Calculations on Ba1 Mg1 Te2 in Pnma, No. 62 with r²SCAN+rVV10 yield a Ba root mean square displacement (1D RMSD) at 0 K of 0.043 Å, a Mg root mean square displacement (1D RMSD) at 0 K of 0.072 Å and a Te root mean square displacement (1D RMSD) at 0 K of 0.042 Å. Calculations on wurtzite-stannite Cu2ZnGeS4 with r²SCAN yield an upper limit of the phonon spectrum of 400 cm⁻¹, a maximum longitudinal phonon frequency at the Gamma point of 397 cm⁻¹, a phonon band center of 213 cm⁻¹, an equivalent Debye temperature for the first phonon frequency moment of 408 K, a widest phononic band gap of 62 cm⁻¹ and a ZPVE of 39.5 meV per atom. Experiment gives Cu2ZnGeS4 (I-42m) a Debye temperature of 340 K (polycrystal, from elastic constants, from ultrasonic pulse-echo speeds of sound).